* LiBiTa2N4 in I-4m2: DFT-PBEsol N(E) within ~0.2 eV of E_F 0.338 states/eV per atom
* AlB5N3P3 in P-6m2: DFT (LDA) (remark: doubtful: it includes the strain energy of another functional's geometry) heat of formation -0.12 eV/atom
* galena (lead sulfide) in Fm-3m: DFT-PBE volume per atom 27.0 Å3/atom; vs experiment: volume 26.15 Å³/atom (diffraction)
* 4H-SiC in P63mc: PBEsol+D3 volume per atom 10.3 Å3/atom; vs experiment: SiC (27-layer polytype, R3m): volume 10.34 Å³/atom (diffraction)
* ordered W0.5Mo0.5N in P3m1: PET-MAD-S 1.6 (machine-learned potential) heat of formation -0.21 eV/atom
* ordered Ge2.5Si0.5N4 in Pm, [010] axis strained uniaxially by -1%: DFT (LDA) theoretical energy gap 2.60 eV
* InAlPSb in R3m: DFT-PBEsol bulk modulus 59 GPa
* Mg2TiGeO6 in R3, -1% uniaxial strain along [0001]: DFT (LDA) average lateral strain 0.212 %
* Al4P2BiSb in Pmm2: HSE06@PBE (remark: doubtful: the step to a band edge, which was taken from another method's bands, may not hold here) theoretical smallest valence-to-conduction band gap at the same k-point 0.867 eV
* ordered Hf0.5Zr0.5O2 in P-4m2, under uniaxial strain of +3% in the [110] direction, other dimensions fixed: DFT-PBE theoretical energy gap 3.94 eV
* GaVC2 in P3m1: rSCAN N(E) within ~0.4 eV of E_F 0.306 states/eV per atom
* B2PN in P-4m2, (001) plane strained biaxially by -1.6%: DFT-PBEsol (remark: doubtful: the gap is so narrow that the bands may be inverted) orientationally averaged effective hole mass (harmonic average) 0.223 mₑ
* indium monosulfide (InS) in I4/mcm: DFT-PBE heat of formation -0.47 eV/atom; vs experiment: InS (Pnnm): formation enthalpy -138 kJ/mol
* Al4TeSe2S, ultrathin sheet: WC m_e* 0.42 mₑ
* Sr2TiNbO6 in I4/m: DFT-PBEsol heat of formation -3.15 eV/atom
* ordered Al0.2Sc0.8N in R-3m, (0001) plane strained biaxially by -1%: PET-OMat-S (machine-learned potential) volume per atom 10.7 Å3/atom
* HfZrTi2Si8 in Cm, under 2 GPa pressure: PET-MAD-S 1.6 (machine-learned potential) volume per atom 15.0 Å3/atom
* Tm2Fe2CoGa9 in Cmcm: DFT-PBE heat of formation -0.39 eV/atom
* TiNb3Al2C2 in P3m1: DFT-PBEsol N(E) within ~0.2 eV of E_F 0.380 states/eV per atom
* tungsten disulfide (WS2), ultrathin sheet, biaxial strain ε_∥ = -1%: DFT-PBE energy relative to the unstrained structure 3.215 meV per atom, average in-plane stress σ_2D (+ tensile, − compressive) -1.621 N/m
* ordered Mg0.5Zn0.5O in P-4m2, ε_biax = +2.4% in the (100) plane, all other strains zero: DFT-PBE lowest Γ-point phonon frequency excluding acoustic modes (imaginary reported as negative) 180.9 cm-1
* MgPbO2 in P4mm: rev-vdW-DF2 (remark: doubtful) orientationally averaged effective hole mass (harmonic average) 1.232 mₑ
* dimolybdenum nitride (Mo2N) in R-3m, [0001], [1-100] shear strain component = +3.38%: DFT-PBE N(E) within ~0.2 eV of E_F 0.563 states/eV per atom, ⟨v_F⟩ 4.112 10⁵ m/s
* SC16 copper(I) bromide, under 4 GPa pressure: DFT-PBEsol lowest Γ-point phonon frequency excluding acoustic modes (imaginary reported as negative) 40.93 cm-1
* NaBaZrBiO6 in F-43m, same cell size and shape as NaBaZrNbO6: DFT (LDA) theoretical smallest valence-to-conduction band gap at the same k-point 2.240 eV
* Sc2YInO6 in R3, (0001) plane strained biaxially by +0.5%: DFT (r2SCAN) energy relative to the unstrained structure 0.576 meV per atom, mean in-plane stress σ_∥ (positive = tensile) 1.703 GPa
* ordered Mg0.4Zn0.6O in Imm2, (010) plane strained biaxially by -1%: MACE-MPA-0+D3(BJ) (machine-learned potential) energy relative to the unstrained structure 1.638 meV per atom, mean in-plane stress σ_∥ (positive = tensile) -2.181 GPa
* LaNiSnH2 in P63/mmc, under uniaxial strain of +3% in the [0001] direction, other dimensions fixed: DFT (LDA) theoretical energy gap 0.00 eV
* ordered Ta0.5Nb0.5O2 in Pmmm, under 6 GPa pressure: DFT-PBEsol volume per atom 11.4 Å3/atom
* Mg4As2O9 in P-3c1, (0001) plane strained biaxially by -2.4%: DFT-PBE theoretical energy gap 3.37 eV
* hafnium ditelluride (HfTe2) in P-3m1, [0001] axis strained uniaxially by +2.4%: PBE+D3(BJ) N(E) within ~0.2 eV of E_F 0.300 states/eV per atom, ⟨v_F⟩ 5.161 10⁵ m/s, energy relative to the unstrained structure 2.334 meV per atom, uniaxial stress (tension positive) 1.002 GPa
* ordered In0.5Ga0.5S in P-6m2: LDA+SOC orientationally averaged effective hole mass (harmonic average) 0.279 mₑ